Simulation summary

Within CAM-B3LYP, ordered Cs0.5Rb0.5TlI2 (P2/m) is found to have a calculated widest gap in the density of states around EF of 6.439 eV and a calculated gap between the highest occupied and lowest unoccupied levels of 6.439 eV.
A substitutional yttrium impurity at the indium site in L12 InPt3 (1 out of 8) was studied in LDA (VWN), where its mean density of states in a window of roughly ±0.4 eV centred on EF equals 0.694 states/eV per atom.
A substitutional gold impurity at the lead site in O3PbZr (Imma) (1 out of 8) was studied in DFT-r2SCAN (remark: doubtful: the moment doesn't fit the electron count, so bands are partly filled on this k-mesh), where its net spin magnetic moment per cell equals 0.850 μ_B and its largest atomic spin magnetic moment equals 0.221 μ_B.
The (100) face of CdHg2Te3 (I-4m2) (9.2 Å thick film) was studied in DFT-HSE06, where its calculated band gap equals 1.48 eV.
AgIn2NaTe4 (I-42m) was studied in PET-OMat-S+D3(BJ) (machine-learned potential), where its Voigt–Reuss–Hill shear modulus equals 7.59 GPa, its Hill Young's modulus EH equals 21.12 GPa, its C11 equals 37.88 GPa, its C12 equals 29.96 GPa, its C13 equals 28.13 GPa and its C33 equals 44.27 GPa.
A substitutional iodine impurity at the selenium site in AgLaSSe2Sr (Cmcm) (1 out of 12) was studied in DFT-r2SCAN, where its a-axis length equals 4.275 Å, its b-axis lattice constant equals 13.84 Å, its cell parameter along the c axis equals 10.87 Å, its average distance from the dopant atom to the nearest neighboring atom equals 2.919 Å and its ΔV/V (per-atom volumes) equals 1.077 %.
FeGeOS (P212121) was studied in DFT-PBEsol, where its heat of formation equals -0.68 eV/atom.
A substitutional tin impurity at the antimony site in Ca4InSb (P4/mmm) (1 out of 4) was studied in DFT-PBEsol, where its mean density of states in a window of roughly ±0.4 eV centred on EF equals 0.530 states/eV per atom.
ordered SnS1.5Se0.25Te0.25 (P3m1) was studied in optB88-vdW, where its mean density of states in a window of roughly ±0.4 eV centred on EF equals 0.167 states/eV per atom.
Within PET-MAD-S 1.6 (machine-learned potential), ordered BaIn0.5Ga0.5Bi (Pm) is found to have a mixing enthalpy with respect to P3m1 BaGaBi and P3m1 BaInBi of 3.507 meV atom⁻¹.
MgPd2Sr (R-3m) was studied in PET-MAD-S 1.6 (machine-learned potential), where its lowest ω_opt(Γ) (< 0 if imaginary) equals 87.48 cm-1.
Within DFT-r2SCAN, CGe2La2Ru2 (C2/m) is found to have a mean density of states in a window of roughly ±0.4 eV centred on EF of 0.479 states/eV per atom.
CaFeSn3 (I4mm) was studied in SCAN+rVV10, where its net spin moment equals 0.32 μ_B/atom.
Ga3PdSn (P21/m) was studied in r²SCAN+SOC, where its calculated band gap equals 0.00 eV.
Within DFT (LDA), Ca4Pt8Al5GaSi2 (Cmm2) (far pair) is found to have a mean density of states in a window of roughly ±0.4 eV centred on EF of 0.477 states/eV per atom.
Within DFT-r2SCAN, In7RuSb8 (Fmm2) (pair in the close arrangement) is found to have a minimum Ru–Ru separation of 4.644 Å.
Within v2-sregTM, the (001) face of Ag5Pt7 (C2/m) (13.7 Å thick film) is found to have a calculated band gap of 0.00 eV.
Al3Hf3IrSi2 (P-62m) was studied in PET-OMat-S (machine-learned potential) (remark: without LO-TO splitting), where its highest optical phonon frequency at Γ equals 369 cm-1.
Within DFT-r2SCAN, the (100) face of AgO2Pd (C2/m) (17.2 Å thick film) is found to have a surface energy γ of 1.04 J/m^2.
The (100) face of Mo2V7 (C2/m) (9.0 Å thick film) was studied in HISS (remark: doubtful: it includes the strain energy of another functional's geometry), where its surface energy γ equals 2.98 J/m^2.
A neutral Pb-on-Pd antisite in TiPdPb (F-43m) (24-atom cell, from the pure elements) was studied in DFT-r2SCAN, where its formation enthalpy equals 4.23 eV.
Within DFT-PBEsol, the (100) face of BCCoLa (P4/nmm) (9.3 Å thick film) is found to have an average distance from each atom to its closest neighbor of 1.890 Å, a geometric slab thickness excluding atomic radii of 7.444 Å and a shortest interatomic distance of 1.452 Å.
Within r²SCAN+SOC, the (10-11) face of AuRh2Y4 (R-3m) (4.1 Å thick film) (remark: doubtful) is found to have a mean density of states in a window of roughly ±0.2 eV centred on EF of 0.969 states/eV per atom.
Within DFT-PBEsol, a neutral hydrogen vacancy in BaBiHMg (P3m1) (32-atom cell, chemical potentials of the pure elements) is found to have a formation enthalpy of 0.99 eV.
Na2FeGeS4 (I-4) was studied in DFT-r2SCAN, where its calculated widest gap in the density of states around EF equals 0.722 eV and its calculated gap between the highest occupied and lowest unoccupied levels equals 0.722 eV.
A substitutional copper impurity at the nickel site in NiRh2Ti (P4/mmm) (1 out of 8) was studied in DFT-HSE06, where its mean density of states in a window of roughly ±0.4 eV centred on EF equals 0.611 states/eV per atom.
Ca substituting for Pt in A15 Nb3Pt (Pm-3n) (1 in 8) was studied in DFT-r2SCAN, where its mean density of states in a window of roughly ±0.4 eV centred on EF equals 0.992 states/eV per atom.
In experiments on SnSe (orthorhombic (GeS-type, Pnma)), the ionisation energy is 4.92 eV ((100) face, XPS secondary cut-off). Within DFT-r2SCAN, a sheet of SnSe (P21/m) (1 layer) (remark: doubtful: the cells may differ in a second way, such as a distortion that only some of them made, so their differences needn't come from the stated change) is found to have an ionization energy of 4.42 eV.
ordered VSe0.75S1.25 (Cm) was studied in HSE06+D3(BJ), where its calculated band gap equals 0.00 eV.
A substitutional phosphorus impurity at the nitrogen site (3-fold site) in BaClN3 (P21/m) (1 out of 18) was studied in DFT-r2SCAN, where its calculated widest gap in the density of states around EF equals 3.028 eV and its calculated gap between the highest occupied and lowest unoccupied levels equals 3.028 eV.
Within DFT-HSE06, Hg2MgSe3 (Imm2) is found to have a heat of formation of -0.67 eV/atom.
A neutral tellurium vacancy (next to 3 Ge) in Bi2Ge2STe4 (R3m) (cell size N_atoms = 36) was studied in DD-r²SCANH, where its calculated widest gap in the density of states around EF equals 0.538 eV and its calculated gap between the highest occupied and lowest unoccupied levels equals 0.021 eV.